D03-ordered triiron aluminide, +0.75% uniaxial strain along [110]
functional: MS-B86bl
remark: doubtful: the cells may differ in a second way, such as a distortion that only some of them made, so their differences needn't come from the stated change
volume: 11.7 A^3/atom

Nb2WCo4Cu (Pmmm)
functional: PET-OMat-S (machine-learned potential)
wavenumber of the lowest-lying optical phonon at the Brillouin zone centre (negative if imaginary): 95.07 cm⁻¹

ordered Hg0.5Cd0.5Se0.5Te0.5 (P-4m2)
functional: PET-OMat-S (machine-learned potential)
volume: 33.4 A^3/atom

Cr8N (P42/mnm)
functional: r²SCAN
volume: 10.8 A^3/atom

SrAg2Si2 (I4/mmm), -1% biaxial strain in the (001) plane
functional: optB88-vdW
volume: 20.5 A^3/atom
experiment: unstrained SrAg2Si2 (I4/mmm): volume = 20.11 Å³/atom (diffraction)

SrLiAs (P63/mmc)
functional: LDA
incompressibility: 47 GPa

Ni6In2SnSb (P-6m2)
functional: r2SCAN-L
remark: doubtful: it includes the strain energy of another functional's geometry
E_f: -0.10 eV/atom

ordered Sn0.5Ge0.5S0.5Te0.5 (Pm), +3% uniaxial strain along [010], other dimensions held
functional: rev-vdW-DF2
hole eff. mass (directional harmonic avg.): 0.237 mₑ
total energy per atom referenced to zero strain: 4.587 meV/atom
uniaxial tensile stress (negative in compression): 1.905 GPa